First-principles data

| formula | symmetry | system | functional | remark | result | observed |
|---|---|---|---|---|---|---|
| tetragonal HfZr<sub>2</sub>CN<sub>2</sub> | No. 107 | under biaxial strain of +1.6% in the (001) plane | DFT (PBE) | - | density of states within about 0.2 eV of the Fermi energy 0.279 states/eV per atom; total energy per atom referenced to zero strain 10.69 meV per atom; average in-plane stress (σ<sub>xx</sub> + σ<sub>yy</sub>)/2 (tensile > 0) 8.367 GPa | - |
| Ca2InCoO5 | Cc | - | DFT (r2SCAN) | - | largest atomic spin magnetic moment 2.890 μ_B | - |
| rhombohedral GaBNSb | No. 160 | at a pressure of 9 GPa | DFT (PBEsol) | - | V/N 14.0 A^3/atom | - |
| monoclinic Zr<sub>7</sub>NiSi<sub>8</sub> | No. 6 | - | MACE-MPA-0 (machine-learned potential) | - | heat of formation -0.79 eV per atom | - |
| Ga<sub>3</sub>Te<sub>2</sub>Se | - | two-dimensional crystal, ε<sub>biax</sub> = +1.5% in plane | DFT-LDA | doubtful | electron affinity 3.93 eV | - |
| tetragonal In<sub>2</sub>S<sub>2</sub>Te | No. 139 | - | rSCAN | doubtful: it includes the strain energy of another functional's geometry | heat of formation -0.15 eV per atom | - |
| w-aluminum nitride | - | under biaxial strain of -0.8% in the (10-10) plane | DFT (PBE) | - | CBM effective mass 0.30 m0 | - |
| PdTe2 | - | sheet | WC | - | electron affinity 3.88 eV | - |
| L12 CoNi3 | Pm-3m | - | MS2 | doubtful: it includes the strain energy of another functional's geometry | total energy with respect to the Cmmm structure 9.58 meV per atom | - |
| rhombohedral TlAuP<sub>2</sub> | No. 160 | - | PBE+D4 | without LO-TO splitting | highest Γ-point phonon frequency 289 cm^-1 | - |
| tetragonal strontium stannate | No. 127 | - | rigid-ion Morse (force field) | - | V/N 13.4 A^3/atom | SrSnO3 (Pnma): volume 13.07 Å³/atom (diffraction) |
| cubic Fe<sub>5</sub>Mo<sub>3</sub> | No. 229 | under biaxial strain of +3.6% in the (111) plane | EAM (force field) | - | V/N 13.8 A^3/atom | - |